First-principles data

TaSSe in P3m1, As replacing Se (As<sub>Se</sub>) (site 4 of 4), 25% As-doped by PBE+D3(BJ) → DOS within ~0.4 eV of E<sub>F</sub> 0.734 states/eV per atom
LiIn in Pm-3m, (110) face, 18.9 Å thick film by optB86b-vdW → DOS within ~0.2 eV of E<sub>F</sub> 0.341 states/eV per atom
MgW, film, in (100) orientation,, ≈12 Å thick, Mg → In substitution at the outermost Mg sites by DFT (PBEsol) → vacuum work function 4.07 eV
ω-Zr, (0001) face, 11.5 Å thick film by DFT (r2SCAN) → DOS within ~0.2 eV of E<sub>F</sub> 0.960 states/eV per atom
Ca<sub>2</sub>NH in P-3m1, (10-10) face, 9.0 Å thick film by DFT-LDA → electron affinity χ 1.55 eV
HfSiC<sub>2</sub> in P6<sub>3</sub>mc, neutral interstitial H atom (H<sub>i</sub>), +0.8% biaxial strain in the (0001) plane of the ordered structure, 32-atom supercell, referenced to the pure elements by DFT (r2SCAN) → formation energy E<sub>f</sub> 1.00 eV
GaAl<sub>2</sub>P<sub>3</sub> in I-4m2, (100) face, 7.8 Å thick film by DFT-LDA → ionization potential (IP) 5.81 eV
B<sub>6</sub>P in R-3m, C replacing P (C<sub>P</sub>), 1 out of 4 by HSE06+D3(BJ) (remark: doubtful) → net spin magnetic moment per cell 0.250 μ_B, largest atomic spin magnetic moment 0.013 μ_B
In<sub>3</sub>NP<sub>2</sub> in P3m1, S replacing N (S<sub>N</sub>), 1 out of 4 by DFT (r2SCAN) (remark: doubtful) → energy of substitution -2.52 eV
In2AlNSb2 in P3m1, neutral In vacancy (4-fold site), 24-atom cell by DFT (PBE) → DOS within ~0.4 eV of E<sub>F</sub> 0.297 states/eV per atom
MoCo2B4 in Immm by DFT (PBE) → average volume per atom 8.2 Å³ per atom; vs observed: volume 8.34 Å³/atom (diffraction)
GeSiO4 in P21, neutral Si vacancy, 24-atom cell, from the pure elements by DFT-LDA (remark: doubtful: it includes the strain energy of another functional's geometry) → formation energy E<sub>f</sub> 15.75 eV
Pd<sub>2</sub>As in P31m, neutral missing Pd atom (v<sub>Pd</sub>) (11-fold site), 27-atom supercell, As-rich conditions by DFT (PBEsol) → formation energy E<sub>f</sub> 0.06 eV
NaPSe2 in C2/m, neutral P-on-Se antisite (4-fold site), 32-atom cell by RPBE → net spin magnetic moment per cell 1 μ_B, largest atomic spin magnetic moment 0.128 μ_B
LaLuN<sub>2</sub> in P4/mmm, (110) face, 12.4 Å thick film by DFT (PBE) (remark: doubtful: it includes the strain energy of another functional's geometry) → surface energy 0.34 J/m^2
ScGaO<sub>3</sub> in C2/m by DFT (PBE) → bulk modulus B<sub>0</sub> 143 GPa